Calculated properties

formula; symmetry; lab value; theory; result
MoIr; P4/mmm; MoIr (Pmma): volume 14.64 Å³/atom (diffraction); SevenNet-l3i5 (machine-learned potential); atomic volume 15 Å³/atom
Ti3Ge; Cmcm; -; PBEsol; resistivity ρ at 300 K 61 micro-ohm cm